DFT results

formula	symmetry	system	functional	remark	average volume per atom [Å3/atom]	expt.
hexagonal MnVN₂Br₂	P6̄m2, hexagonal	under biaxial strain of +0.75% in the (0001) plane	rev-vdW-DF2	-	17.4	-
orthorhombic Cr₃B₄	Immm, orthorhombic	under biaxial strain of +3% in the (100) plane	PBEsol	-	8.1	unstrained Cr3B4 (Immm): volume 8.20 Å³/atom (diffraction)
monoclinic LaAsP₂	C2/m, monoclinic	under biaxial strain of -1.5% in the (010) plane	PBEsol	-	20.3	-
anti-CdI2-type Ag₂O	-	-	LDA	-	13.2	Ag2O (Pn-3m): volume 17.50 Å³/atom (diffraction)
tetragonal SnZnO₂	P4mm, tetragonal	1.5 GPa	PBE+D3(BJ)	-	16.2	-
rhombohedral BiRuO₃	R3c, rhombohedral	-	PBE	-	12.3	-
rhombohedral RuAl₃	R3̄m, rhombohedral	-	r2SCAN	-	15.0	-
Sr2N	R-3m	+1.6% uniaxial strain along [0001]	PBEsol	-	29.0	-
tetragonal Li₂ClF	P4/mmm, tetragonal	-1.5% [100] uniaxial strain	PBE	-	13.1	-
orthorhombic Ti₃CoPd₂Ge₃	Amm2, orthorhombic	-	r2SCAN	-	14.9	-
tetragonal MnNi₂Sb	P4₂/mmc, tetragonal	-	LDA	not the ground state	13.4	MnNi2Sb (Fm-3m): volume 13.50 Å³/atom (diffraction)
orthorhombic Ru₁₁Mo	Pmm2, orthorhombic	+2% [100] uniaxial strain	GFN1-xTB (tight binding)	-	14.6	-